Computed values

| Crystal | Space group | Case | expt. | Functional | Remark | Result |
|---|---|---|---|---|---|---|
| Hf3 P1 Ta1 | Pm-3m | - | - | SOGGA | - | volume 21.0 Å³/atom |
| galena (PbS) | - | +1% strain along [110], no Poisson relaxation | unstrained PbS (rocksalt, Fm-3m): smallest direct gap = 0.41 eV (300 K) | DFT-PBEsol | doubtful: the gap is so narrow that the bands may be crossed or inverted | theoretical Eg^dir 0.158 eV |
| rhombohedral YOF | - | - | band gap = 7.2 eV (powder) | DFT-HSE06 | - | theoretical VBM–CBM gap 6.65 eV |
| ZrNbIn | I4mm | - | - | r2SCAN+SOC | - | volume 20.8 Å³/atom |
| Au1 Ca2 Co3 | R-3m | - | - | AM05 | - | E_f -0.04 eV/atom |
| Al2 O6 Sr3 | I4/mmm | - | - | DFT-r2SCAN | - | directionally averaged hole effective mass (harmonic mean) 1.093 m₀ |
| Sn2HfS2Se4 | P3m1 | - | - | rVV10 | doubtful: two programs disagree under rVV10 | directionally averaged hole effective mass (harmonic mean) 0.784 m₀ |
| Co1 Cu1 Ga2 | I-4m2 | - | - | RPA@r2SCAN | - | E_f -0.12 eV/atom |